| Compound | Symmetry | Case | Theory | Remark | Result | lab value |
|---|---|---|---|---|---|---|
| Sr₂TeCl₂ | P-3m1 | constrained to the Ca₂TeCl₂ lattice | HSE06+D3(BJ) | - | average electron effective mass 0.43 m_e | - |
| Nb₁₂O₂₉ | C2/m | (100) biaxial strain, ε = -0.8% | DFT-r2SCAN | - | maximum first-shell O–neighbour separation r_max 2.364 Å; ε⊥ (normal to the (100) plane) 0.778 % | - |
| Al₂Se₃ | Pna2₁ | under 6 GPa | DFT-r2SCAN | doubtful | average electron effective mass 0.38 m_e | - |
| Ba₂Pt₂Pd₂Sb₃ | I-4m2 | - | DFT-PBEsol | - | atomic volume 24.8 Å^3/atom | - |
| CS₁₄ | R-3m | (0001) biaxial strain, ε = +1.5% | r²SCAN+D3(BJ) | - | atomic volume 26.1 Å^3/atom | unstrained CS14 (R-3m): volume = 25.30 Å³/atom (diffraction) |
| Co₂Cu₅ | R-3m | - | PET-OMat-S (machine-learned potential) | - | c44 48.06 GPa; Poisson's ratio from the Hill-averaged bulk and shear moduli 0.331; longitudinal wave velocity of the polycrystalline aggregate 5.123 km s⁻¹; speed of sound (shear waves, polycrystal) 2.576 km s⁻¹; ΘD (elastic) 380.9 K | - |
| AlNF | C2/m | constrained to the InNF lattice | DFT-HSE06 | - | calculated lowest direct band-gap energy E_dir 2.143 eV; hole conductivity effective mass (directional harmonic mean) 0.840 m_e | - |
| Ta3MnO8 | Cm | on the lattice of V3MnO8 | HISS | - | magnetic moment 0.33 Bohr magnetons per atom | - |
| Th4N2Bi2SO | C222 | - | LAK | - | formation enthalpy -1.90 eV per atom | - |
| MnTe₂ | Cmce | (001) in-plane biaxial strain of +1.6%, no out-of-plane cell relaxation | rev-vdW-DF2 | - | density of states within about 0.2 eV of the Fermi energy 0.736 states/eV per atom; spin polarization ratio near the Fermi energy -13.09 %; highest spin magnetic moment among all atomic sites 3.002 μ_B; MAE (positive for easy axis) 0.791 meV atom⁻¹; magnetocrystalline anisotropy energy density (positive for an easy axis) 4.789 MJ/m³; orbital magnetic moment of the most magnetic element 0.075 μ_B | unstrained MnTe2 (cubic, Pa-3): ordered moment = 5 μB (for Mn, 4.2 K) |
| ZnCdSn4O6 | Pm | at 5 GPa | DFT-PBEsol | - | hole conductivity effective mass (directional harmonic mean) 1.469 m_e | - |
| FePd2Ag | P4/mmm | - | PBEsol+SOC | - | magnetic moment 0.88 Bohr magnetons per atom | - |